{"formula": "4H-SiC", "sg": "P63mc", "xc": "DFT (PBE)", "volume [Å³ per atom]": 10, "experiment": "SiC (24-layer polytype, R3m): volume = 10.37 Å³/atom (diffraction)"}
{"formula": "ordered Si0.125Ge0.875", "sg": "No. 215", "case": "+1.6% (111) biaxial strain", "xc": "PET-OMAD-S (machine-learned potential)", "lowest optical phonon at the zone centre (negative if imaginary) [cm⁻¹]": 73.72}
{"formula": "AuCu4Y", "sg": "No. 216", "xc": "SevenNet-l3i5 (machine-learned potential)", "volume [Å³ per atom]": 15}
{"formula": "YSc2GaN4", "sg": "R3m", "case": "on the lattice of YSc2InN4", "xc": "PBE+D2", "calculated band gap [eV]": 0.7}
{"formula": "MgCl2", "sg": "Pmma", "xc": "DFT-LDA", "volume [Å³ per atom]": 21, "experiment": "MgCl2 (P-3m1): volume = 22.68 Å³/atom (diffraction)"}
{"formula": "AsAuNTl", "sg": "No. 160", "case": "pressurized to 3 GPa", "xc": "MACE-MPA-0 (machine-learned potential)", "remark": "doubtful: it relaxed to a cell whose proportions differ from the given one's by over 8%", "volume [Å³ per atom]": 20}
{"formula": "CuPt-ordered Ga0.5Al0.5As", "xc": "HSE06@PBE", "calculated band gap [eV]": 1.4}
{"formula": "ordered TiGa0.5Al0.5", "sg": "No. 123", "case": "+2.25% (001) biaxial strain", "xc": "DFT (PBE)", "density of states within about 0.2 eV of the Fermi level [states/eV per atom]": 0.862, "energy relative to the unstrained cell [meV/atom]": 7.743, "mean in-plane stress, positive in tension [GPa]": 3.464}
{"formula": "Cu2S3SeSnZn", "sg": "No. 1", "case": "P1 chemical order, 42% hetero-pairs", "xc": "DFT (PBEsol)", "energy relative to the P1 order with 50% unlike pairs [meV/atom]": 0.969}
{"formula": "HfS4Sn", "sg": "No. 164", "case": "+1.6% (0001) biaxial strain, out-of-plane dimension fixed", "xc": "PBE+D3(BJ)", "calculated band gap [eV]": 0.9}
{"formula": "CoNiSi6Ti", "sg": "No. 156", "case": "pressurized to 7.5 GPa", "xc": "PET-MAD-S 1.6 (machine-learned potential)", "volume [Å³ per atom]": 13}
{"formula": "3R-S2Ta", "sg": "No. 160", "xc": "AM05", "calculated band gap [eV]": 0.0}